ZrNi2Si2 (I4/mmm)
functional: MACE-MPA-0 (machine-learned potential)
volume per atom: 14 Å³ per atom
measured: volume = 13.61 Å³/atom (diffraction)

Cu₃Sn (P6₃/mmc)
functional: SCAN+rVV10
DOS within ~0.4 eV of EF: 0.252 states/eV per atom

ZrMnZn₃Hg (R3m)
functional: DFT (PBEsol)
net spin moment: 0.2 μ_B/atom

BaCoRhAsP (C222), periodic 1/1 multilayer
functional: OFR2
remark: doubtful: it includes the strain energy of another functional's geometry
enthalpy of formation: -0.8 eV per atom

TaNb₂WGa₂ (P4mm), periodic 1/1 multilayer
functional: DFT (r2SCAN)
power reflection coefficient at 589 nm: 53.23 %
real refractive index (589 nm): 3.812
real refractive index (193 nm): 1.890
optical constant k at λ = 193 nm: 2.744

CrCoCuIn (P4/nmm), 1 + 1 superlattice
functional: DFT (r2SCAN)
remark: doubtful: it relaxed to a cell whose proportions differ from the given one's by over 8%
net spin moment: 1.1 μ_B/atom

YLuLa6O2 (Pmma), 2 + 2 superlattice
functional: DFT (r2SCAN)
DOS within ~0.4 eV of EF: 0.899 states/eV per atom

Y₃PdZn₂ (P4/mmm)
functional: PET-OMat-S (machine-learned potential)
volume per atom: 22 Å³ per atom

CsKBa₂Sb₂ (P3̄m1), periodic 1/1 multilayer
functional: PET-OMAD-S+D3(BJ) (machine-learned potential)
arithmetic mean of the Voigt and Reuss shear moduli: 19.53 GPa
VRH Young's modulus: 47.28 GPa
highest Gamma-point phonon wavenumber of the calculated cell: 123.1 cm-1
ν (Hill average): 0.210
longitudinal wave speed cL in a polycrystal: 3.188 km s⁻¹
speed of sound (shear waves, polycrystal): 1.930 km s⁻¹

Ta3Pt (Pm-3n)
functional: DFT (PBEsol)
volume per atom: 17 Å³ per atom

CaBeSbH (P3m1)
functional: hybrid DFT (HSE06)
volume per atom: 17 Å³ per atom

Ag₄PtAu (P3̄m1), periodic 1/1 multilayer
functional: PET-MAD-S 1.6 (machine-learned potential)
K0: 116 GPa